orthorhombic IrNb₈ (Fmmm)
functional: PBEsol
density of states within about 0.2 eV of the Fermi level: 0.811 states/eV per atom
shear modulus (Hill average): 70.60 GPa
Young's modulus (Hill average): 190.1 GPa
Poisson's ratio (Hill average): 0.346
longitudinal speed of sound in a polycrystal: 5.439 km/s
transverse speed of sound in a polycrystal: 2.636 km/s

stibnite antimony(III) sulfide, Cr_{Sb} (3-fold site), 1/16 substitution
functional: HSE06
calculated widest gap near the Fermi level: 1.617 eV
calculated gap between filled and empty levels: 1.617 eV
net spin moment of the cell: 3 μB
largest spin moment on one atom: 3.081 μB
measured: undoped Sb2S3 (antimonite, Pnma): band gap 1.7 eV

orthorhombic Hg₂CdSSe₂ (Cmc2₁), (100) surface, 6.4 Å thick
functional: HISS
calculated band gap: 2.63 eV

Fe3PtNi3 (I4mm), (100) surface, 5.1 Å film
functional: r2SCAN
mean distance to the nearest neighbour: 2.422 Å
shortest distance between two atoms: 2.350 Å

MnBi2S4 (I41/amd), Ag substituting for Mn, 1 in 4
functional: r2SCAN
calculated widest gap near the Fermi level: 1.611 eV
calculated gap between filled and empty levels: 0.000 eV

tetragonal NiRhYB₂C (I4̄m2)
functional: r2SCAN
lattice constant a: 3.609 Å
lattice constant c: 10.55 Å
density: 6.866 g/cm³
mean distance to the nearest neighbour: 1.887 Å
shortest distance between two atoms: 1.502 Å

alpha-sodium trioxovanadate(V) (C2/c), Cd_{Na} (site 2 of 2), 1/8 substitution
functional: r2SCAN
calculated widest gap near the Fermi level: 3.147 eV
calculated gap between filled and empty levels: 0.027 eV
measured: undoped NaVO3 (C2/c): band gap 3.1 eV (powder, 295 K, diffuse reflectance)

tetragonal Al₃GaCu₂ (P4̄m2), Vac_{Al}⁰ (site 3 of 3), 48-atom cell, chemical potentials of the pure elements
functional: MACE-MPA-0 (machine-learned potential)
defect formation energy: 1.55 eV

tetragonal AlNaSi (P4/nmm), (100) surface, 12.3 Å thick
functional: LDA
density of states within about 0.2 eV of the Fermi level: 0.105 states/eV per atom

rhombohedral Sn₃CdSe₄ (R3̄m)
functional: PET-OMAD-S (machine-learned potential)
elastic constant C44: 29.28 GPa
Poisson's ratio (Hill average): 0.340
longitudinal speed of sound in a polycrystal: 3.587 km/s
transverse speed of sound in a polycrystal: 1.765 km/s
elastic Debye temperature: 201.0 K

LiPdH (P4/mmm), (110) surface, 3.9 Å film
functional: HSE06
remark: doubtful: it includes the strain energy of another functional's geometry
surface energy: 0.88 J/m2

tetragonal NiRhLaSi₂ (I4̄m2)
functional: PBEsol
density of states within about 0.2 eV of the Fermi level: 0.908 states/eV per atom

rhombohedral iridium(VI) oxide (R3̄c), (112̄0) surface, 4.8 Å thick
functional: PBEsol
work function: 6.86 eV

Sc4Ru3Fe (I4/mmm), (100) surface, 6.7 Å film
functional: r2SCAN
density of states within about 0.2 eV of the Fermi level: 0.741 states/eV per atom
spin polarisation near the Fermi level: -27.39 %
largest spin moment on one atom: 3.119 μB

monoclinic Rh₅NiMg₅P (C2/m), close dopant pair
functional: PET-OMat-S (machine-learned potential)
interaction energy of the pair (negative for attraction): 0.105 eV

VW3 (Fm-3m), (110) surface, 6.6 Å film
functional: LDA
surface energy: 3.91 J/m2

trigonal Ir₂HfSc₂ (P3̄m1)
functional: r2SCAN
density of states within about 0.4 eV of the Fermi level: 0.577 states/eV per atom

monoclinic MoTa₂CN₂ (Pm)
functional: vdW-DF
volume: 11.8 Å³/atom

tetragonal Ni₂PdPtFe₂ (P4/mmm), (110) surface, 5.6 Å thick
functional: HISS
remark: doubtful: it includes the strain energy of another functional's geometry
surface energy: 1.59 J/m2

TaNbRu5Co (P4/mmm), Ni substituting for Co, 1 in 4
functional: PET-OMat-S (machine-learned potential)
substitution energy: -0.29 eV

trigonal Zn₃AuPt₂Y₃ (P31m), Ni_{Pt}, 1/6 substitution
functional: r2SCAN
density of states within about 0.4 eV of the Fermi level: 0.630 states/eV per atom

TaNb2WCo8 (P3m1), Zr substituting for Nb (next to 12 Co, 1 Nb and 3 W), 1 in 6
functional: PBEsol
substitution energy: -0.16 eV

trigonal Bi₂UO₆ (P3̄m1), (112̄0) surface, 3.9 Å thick
functional: HSEsol
ionization energy: 6.99 eV

tetragonal Zn₃Be₂SSe₄ (I4̄m2), Zn_{S}⁰, 50-atom cell, chemical potentials of the pure elements
functional: r²SCAN+rVV10
defect formation energy: 5.49 eV